First-principles data

intermetallic CrVBi2 in #164
functional: PBEsol
near-Fermi-level density of states (DOS, window half-width ≈ 0.2 eV): 0.918 states/eV per atom
average Fermi velocity: 2.444 10⁵ m/s
spin polarization near EF: 56.66 %
highest spin moment of any atom: 2.781 μB

rock-salt InP in Fm-3m
functional: AM05
near-Fermi-level density of states (DOS, window half-width ≈ 0.2 eV): 0.558 states/eV per atom
average Fermi velocity: 7.206 10⁵ m/s

CdI2-type iron(II) bromide
functional: LDA
near-Fermi-level density of states (DOS, window half-width ≈ 0.2 eV): 0.829 states/eV per atom
average Fermi velocity: 1.286 10⁵ m/s
spin polarization near EF: -99.88 %
highest spin moment of any atom: 3.311 μB
experimental value: ordered moment = 4.4 μB (hexagonal, for Fe, neutron diffraction)

Co3Cu in P-6m2
functional: LDA
near-Fermi-level density of states (DOS, window half-width ≈ 0.2 eV): 1.009 states/eV per atom
average Fermi velocity: 2.720 10⁵ m/s
spin polarization near EF: -58.85 %
highest spin moment of any atom: 1.503 μB

Ni8PI in P-4
functional: r2SCAN
remark: doubtful
near-Fermi-level density of states (DOS, window half-width ≈ 0.2 eV): 0.700 states/eV per atom

Tb2BiO2 (terbium bismuth oxide) in #139
functional: PBE
near-Fermi-level density of states (DOS, window half-width ≈ 0.2 eV): 1.738 states/eV per atom
spin polarization near EF: -92.77 %
highest spin moment of any atom: 5.756 μB

intermetallic CoNi in #194, on the lattice of CoCu
functional: LDA
near-Fermi-level density of states (DOS, window half-width ≈ 0.2 eV): 1.131 states/eV per atom
average Fermi velocity: 3.092 10⁵ m/s
spin polarization near EF: -71.13 %
highest spin moment of any atom: 1.703 μB
experimental value: unstrained CoNi (alloy, Fm-3m): ordered moment = 1.8 μB (for Co, neutron diffuse scattering)

niobium diarsenide in #12
functional: PBEsol
remark: doubtful
near-Fermi-level density of states (DOS, window half-width ≈ 0.2 eV): 0.100 states/eV per atom

ZrSnS2Se2 in #8, -2.4% biaxial strain in the (100) plane
functional: LDA
near-Fermi-level density of states (DOS, window half-width ≈ 0.2 eV): 0.185 states/eV per atom
strain energy Es: 10.00 meV/atom
average in-plane stress (σxx + σyy)/2 (tensile > 0): -3.105 GPa

BiInO2Te in #107
functional: r2SCAN
near-Fermi-level density of states (DOS, window half-width ≈ 0.2 eV): 0.169 states/eV per atom

CaFe2P2 (calcium iron phosphide) in #139, on the lattice of BaFe2P2
functional: r2SCAN
near-Fermi-level density of states (DOS, window half-width ≈ 0.2 eV): 0.545 states/eV per atom

Pb2TiVO6 (lead titanium vanadium oxide) in #123
functional: r2SCAN
near-Fermi-level density of states (DOS, window half-width ≈ 0.2 eV): 0.298 states/eV per atom

Zr3C (zirconium carbide) in #182
functional: PBE
near-Fermi-level density of states (DOS, window half-width ≈ 0.2 eV): 0.970 states/eV per atom

diplatinum silicide in #194, at 3 GPa
functional: PBE
near-Fermi-level density of states (DOS, window half-width ≈ 0.2 eV): 0.416 states/eV per atom

AuIn2Sn2Sb (gold indium tin antimonide) in #160, +2.4% biaxial strain in the (0001) plane
functional: LDA
near-Fermi-level density of states (DOS, window half-width ≈ 0.2 eV): 0.465 states/eV per atom

Hf3ZrN2 (hafnium zirconium nitride) in #38, at 5 GPa
functional: r2SCAN
near-Fermi-level density of states (DOS, window half-width ≈ 0.2 eV): 0.394 states/eV per atom

intermetallic W3Mo in #166
functional: SCAN
near-Fermi-level density of states (DOS, window half-width ≈ 0.2 eV): 0.449 states/eV per atom
average Fermi velocity: 8.264 10⁵ m/s

intermetallic RhCuAl2 in #99
functional: PBE
near-Fermi-level density of states (DOS, window half-width ≈ 0.2 eV): 0.439 states/eV per atom
average Fermi velocity: 4.789 10⁵ m/s

RuIrCuNi in P4mm, on the lattice of RuIrCuAl
functional: LDA
near-Fermi-level density of states (DOS, window half-width ≈ 0.2 eV): 1.218 states/eV per atom
average Fermi velocity: 2.515 10⁵ m/s

InBNSb in #156
functional: SCAN
near-Fermi-level density of states (DOS, window half-width ≈ 0.2 eV): 0.118 states/eV per atom

intermetallic Ag3Au3Sn2 in #166, on the lattice of Ag3Cu3Sn2
functional: PBEsol
near-Fermi-level density of states (DOS, window half-width ≈ 0.2 eV): 0.220 states/eV per atom

CaPd2As2 in I4/mmm, +1% biaxial strain in the (001) plane
functional: PBE
near-Fermi-level density of states (DOS, window half-width ≈ 0.2 eV): 0.391 states/eV per atom
strain energy Es: 0.990 meV/atom
average in-plane stress (σxx + σyy)/2 (tensile > 0): 0.824 GPa

KLaTa2O6 (potassium lanthanum tantalum oxide) in #123, on the lattice of KLaV2O6
functional: WC
near-Fermi-level density of states (DOS, window half-width ≈ 0.2 eV): 0.244 states/eV per atom

TiTaCo6 in P4/mmm, +4.5% biaxial strain in the (100) plane, other dimensions held
functional: LDA
near-Fermi-level density of states (DOS, window half-width ≈ 0.2 eV): 1.280 states/eV per atom
spin polarization near EF: -65.43 %
highest spin moment of any atom: 0.993 μB